r2SCAN run on CaLaAuCu (P3m1) finished: phonon-limited basal-plane resistivity at 300 K = 61.32 μΩ cm, ρ_c (phonon-limited, 300 K) = 56.53 μΩ cm, λ = 0.566, electron mean free path (EMFP) at 300 K = 3.071 nm
PBEsol0 run on Cd2HgZnS4 (Amm2, #38) finished: computed band-gap energy = 2.28 eV
r2SCAN-L run on Ta2NbN3 (P-62c) finished: average DOS within approximately ±0.4 eV of the Fermi level = 0.110 states/eV per atom
HSE06 run on LuSi2NbO8 (I-4m2, #119) finished: computed minimum vertical band gap = 4.454 eV
Tersoff (force field) run on 4H-silicon carbide, (10-10) in-plane biaxial strain of -0.5% finished: mean atomic volume = 10.0 Å3/atom; vs experiment: unstrained SiC (R3m): volume 10.34 Å³/atom (diffraction)
PET-MAD-S 1.6 (machine-learned potential) run on titanium (P6/mmm, #191), under uniaxial strain of -0.75% in the [0001] direction finished: lowest zone-center optical phonon frequency (negative if imaginary) = 150.9 1/cm
PBEsol run on ordered Cs0.5K1.5S (P-4m2, #115) finished: m_e* = 0.36 m0
r2SCAN+rVV10 run on ZrHfS3Te (P3m1, #156) finished: a = 3.724 Å, c = 12.44 Å, crystallographic density D_x = 5.482 g cm⁻³, average nearest-neighbor distance ⟨d_NN⟩ = 2.610 Å
PBEsol run on MgAgGaSe3 (Cm, #8) finished: lowest zone-center optical phonon frequency (negative if imaginary) = 33.04 1/cm
optB88-vdW run on PbSiC3 (R-3m, #166) finished: average DOS within approximately ±0.2 eV of the Fermi level = 0.115 states/eV per atom
PBEsol run on La2MnO2 (I4/mmm, #139) (remark: not the ground state) finished: isotropic aggregate V_S = 1.905 km s⁻¹, elastic-constant Debye temperature T_D = 227.5 K
r2SCAN run on Zr4N3 (Cmmm, #65) finished: crystallographic density D_x = 6.975 g cm⁻³, average nearest-neighbor distance ⟨d_NN⟩ = 2.263 Å, a = 6.475 Å, length of lattice vector b = 9.164 Å, c = 3.265 Å, average Zr-site bond length (first coordination sphere) = 2.282 Å